DFT results

1. mullite-type BiMn2O5: r²SCAN+rVV10 cohesive energy 4.90 eV/atom
2. orthorhombic HgCl2 [No. 62]: r²SCAN+D3 average volume per atom 26.9 Å3/atom; vs experiment: volume 27.37 Å³/atom (diffraction)
3. ZnGa2O4 spinel, using the r²SCAN-relaxed structure: LAK calculated bandgap 3.48 eV
4. chalcopyrite LiInTe2 [No. 122]: vdW-DF-cx average volume per atom 33.2 Å3/atom
5. M'-YTaO4, using the r²SCAN-relaxed structure: G0W0 from r²SCAN calculated bandgap 6.30 eV; vs experiment: optical gap 5.1 eV (at an unstated temperature, from absorption and luminescence, on a powder)
6. B-type Sm2O3: hybrid DFT (HSE06) average volume per atom 14.9 Å3/atom; vs experiment: volume 14.97 Å³/atom (diffraction)
7. hexagonal Na2O2 [No. 189]: DFT (PBE) E_f -1.06 eV/atom; vs experiment: formation enthalpy -510.9 kJ/mol (298 K)
8. CaFe2O4-type SrIn2O4, using the r²SCAN-relaxed structure: mTASK calculated bandgap 3.75 eV; vs experiment: band gap 3.6 eV (tunnel structure)
9. NaV2O4 [C2/c]: revTPSS (remark: in its own antiferromagnetic order) net magnetic moment μ 0.00 μ_B/atom
10. tetragonal FeSb2O4 [No. 135]: r²SCANh calculated bandgap 1.29 eV
11. hexagonal WC [P-6m2]: rev-vdW-DF2 average volume per atom 10.4 Å3/atom; vs experiment: volume 10.38 Å³/atom (300 K, diffraction)
12. alpha-quartz-type GaAsO4: r²SCAN, Reuss's bound, as under hydrostatic pressure B0 36 GPa
13. half-Heusler ZrNiSn: PBE+D3 a 6.084 Å; vs experiment: a = 6.11 Å (half-Heusler, MgAgAs type)
14. wurtzite-derived BeSiN2: BEEF-vdW E_f -1.17 eV/atom
15. orthorhombic TiOCl [No. 59]: r²SCAN0 average volume per atom 17.7 Å3/atom; vs experiment: volume 17.06 Å³/atom (diffraction)
16. rhombohedral CuSiO3·H2O [No. 148]: optB88-vdW effective isotropic shear modulus μ 39.1 GPa, E (polycrystalline average) 103 GPa, Poisson's ratio of a randomly oriented polycrystal 0.314, elastic constant C11 147 GPa, elastic constant C12 69.8 GPa, elastic constant C13 58.8 GPa